{"formula": "ytterbium monoarsenide", "sg": "Fm-3m, No. 225", "xc": "BLYP", "second-order elastic constant C33 [GPa]": 118, "second-order elastic constant C44 [GPa]": 17.1, "second-order elastic constant C66 [GPa]": 17.1, "expt.": "C44 = 47 GPa (NaCl structure, single crystal, Brillouin scattering)"}
{"formula": "dicalcium ferrite", "sg": "Pnma, No. 62", "xc": "rVV10", "second-order elastic constant C33 [GPa]": 190, "second-order elastic constant C44 [GPa]": 57.7, "second-order elastic constant C66 [GPa]": 54.8}
{"formula": "stibnite antimony(III) sulfide", "sg": "Pnma, No. 62", "xc": "DFT (LDA)", "second-order elastic constant C33 [GPa]": 68.1, "second-order elastic constant C44 [GPa]": 35.5, "second-order elastic constant C66 [GPa]": 11.5}
{"formula": "defect stannite HgIn2Te4", "xc": "optB88-vdW", "second-order elastic constant C33 [GPa]": 35.9, "second-order elastic constant C44 [GPa]": 16.8, "second-order elastic constant C66 [GPa]": 22.9, "expt.": "C33 = 44.7 GPa (defect stannite, single crystal, 77 K, ultrasonic), C44 = 21.4 GPa (defect stannite, single crystal, 77 K, ultrasonic), C66 = 24.1 GPa (defect stannite, single crystal, 77 K, ultrasonic)"}
{"formula": "rock-salt RbCl", "sg": "Fm-3m", "xc": "AM05", "second-order elastic constant C33 [GPa]": 30.5, "second-order elastic constant C44 [GPa]": 5.4, "second-order elastic constant C66 [GPa]": 5.4, "expt.": "C44 = 4.7 GPa (rock salt, single crystal)"}
{"formula": "orthorhombic trichromium dicarbide", "xc": "DFT-PBEsol", "second-order elastic constant C33 [GPa]": 541, "second-order elastic constant C44 [GPa]": 254, "second-order elastic constant C66 [GPa]": 265}
{"formula": "half-Heusler titanium cobalt antimonide", "sg": "F-43m, No. 216", "xc": "PBE0", "second-order elastic constant C33 [GPa]": 308, "second-order elastic constant C44 [GPa]": 78.7, "second-order elastic constant C66 [GPa]": 78.7}
{"formula": "B1 zirconium monocarbide", "xc": "rVV10", "second-order elastic constant C33 [GPa]": 445, "second-order elastic constant C44 [GPa]": 148, "second-order elastic constant C66 [GPa]": 148, "expt.": "C44 = 159.3 GPa (cubic, single crystal, 298 K)"}
{"formula": "diamond cubic Si", "sg": "Fd-3m", "xc": "rVV10", "second-order elastic constant C33 [GPa]": 150, "second-order elastic constant C44 [GPa]": 75.7, "second-order elastic constant C66 [GPa]": 75.7, "expt.": "C33 = 166.1 GPa (single crystal, sample axes, axes 1 and 2 not cube axes, laser ultrasonics group velocity), C44 = 80 GPa (cubic)"}
{"formula": "MnAl2O4 spinel", "sg": "Fd-3m", "xc": "vdW-DF-cx", "second-order elastic constant C33 [GPa]": 263, "second-order elastic constant C44 [GPa]": 91.1, "second-order elastic constant C66 [GPa]": 91.1, "expt.": "C44 = 124.9 GPa (single crystal, Brillouin scattering)"}
{"formula": "α-arsenic", "xc": "PBE+D3", "second-order elastic constant C33 [GPa]": 57.9, "second-order elastic constant C44 [GPa]": 53.7, "second-order elastic constant C66 [GPa]": 54.1, "expt.": "C33 = 58.7 GPa (single crystal, ultrasonic pulse echo), C44 = 22.57 GPa (295 K, quoted from Pace et al.), C66 = 50 GPa (single crystal, ultrasonic pulse echo)"}
{"formula": "perovskite potassium magnesium trifluoride", "sg": "Pm-3m, No. 221", "xc": "r2SCAN+D4", "second-order elastic constant C33 [GPa]": 152, "second-order elastic constant C44 [GPa]": 50.7, "second-order elastic constant C66 [GPa]": 50.7, "expt.": "C44 = 50 GPa (298 K, ultrasonic pulse superposition)"}
{"formula": "spessartine (Mn3Al2Si3O12)", "xc": "PBE+D3", "remark": "D3 may have made this false", "second-order elastic constant C33 [GPa]": 284, "second-order elastic constant C44 [GPa]": 82.2, "second-order elastic constant C66 [GPa]": 82.2, "expt.": "C44 = 95.2 GPa (spessartite, garnet, single crystal, 298 K, 95 mol% spessartite)"}
{"formula": "pyrite-type PtSb2", "sg": "Pa-3", "xc": "HSE06+D3", "second-order elastic constant C33 [GPa]": 290, "second-order elastic constant C44 [GPa]": 66.1, "second-order elastic constant C66 [GPa]": 66.1, "expt.": "C44 = 59 GPa (pyrite, single crystal, 298 K, ultrasonic pulse-echo)"}
{"formula": "pyrite iron disulphide", "sg": "Pa-3, No. 205", "xc": "vdW-DF-cx", "second-order elastic constant C33 [GPa]": 439, "second-order elastic constant C44 [GPa]": 121, "second-order elastic constant C66 [GPa]": 121, "expt.": "C44 = 109.4 GPa (cubic, single crystal)"}
{"formula": "bcc wolfram", "xc": "r2SCAN+D4", "second-order elastic constant C33 [GPa]": 565, "second-order elastic constant C44 [GPa]": 156, "second-order elastic constant C66 [GPa]": 156, "expt.": "C44 = 151 GPa (bcc, single crystal, 298 K)"}
{"formula": "dimagnesium plumbide", "sg": "Fm-3m, No. 225", "xc": "vdW-DF-cx", "second-order elastic constant C33 [GPa]": 67.2, "second-order elastic constant C44 [GPa]": 29.3, "second-order elastic constant C66 [GPa]": 29.3, "expt.": "C44 = 30.9 GPa"}
{"formula": "zirconium orthogermanate", "sg": "I41/a, No. 88", "xc": "SCAN", "second-order elastic constant C33 [GPa]": 324, "second-order elastic constant C44 [GPa]": 79.8, "second-order elastic constant C66 [GPa]": 106}
{"formula": "α-niobium(IV) oxide", "sg": "I41/a, No. 88", "xc": "HSEsol", "second-order elastic constant C33 [GPa]": 436, "second-order elastic constant C44 [GPa]": 95.0, "second-order elastic constant C66 [GPa]": 59.5, "expt.": "C33 = 388 GPa (low-temperature phase (distorted rutile), single crystal, low temperature), C44 = 94 GPa (low-temperature phase (distorted rutile), single crystal, low temperature), C66 = 57 GPa (low-temperature phase (distorted rutile), at low temperature)"}
{"formula": "hexagonal chromium(I) hydride", "xc": "vdW-DF-cx", "second-order elastic constant C33 [GPa]": 494, "second-order elastic constant C44 [GPa]": 201, "second-order elastic constant C66 [GPa]": 140}
{"formula": "DyVO4", "sg": "I41/amd", "xc": "revPBE+D3", "second-order elastic constant C33 [GPa]": 299, "second-order elastic constant C44 [GPa]": 45.3, "second-order elastic constant C66 [GPa]": 15.9, "expt.": "C66 = 15 GPa"}
{"formula": "perovskite YTiO3", "sg": "Pnma", "xc": "DFT-r2SCAN", "second-order elastic constant C33 [GPa]": 296, "second-order elastic constant C44 [GPa]": 75.1, "second-order elastic constant C66 [GPa]": 99.9}
{"formula": "chalcopyrite CuGaS2", "sg": "I-42d", "xc": "PBE0", "second-order elastic constant C33 [GPa]": 114, "second-order elastic constant C44 [GPa]": 52.3, "second-order elastic constant C66 [GPa]": 52.1}
{"formula": "cubic nickel disulphide", "xc": "BEEF-vdW", "second-order elastic constant C33 [GPa]": 137, "second-order elastic constant C44 [GPa]": 53.7, "second-order elastic constant C66 [GPa]": 53.7}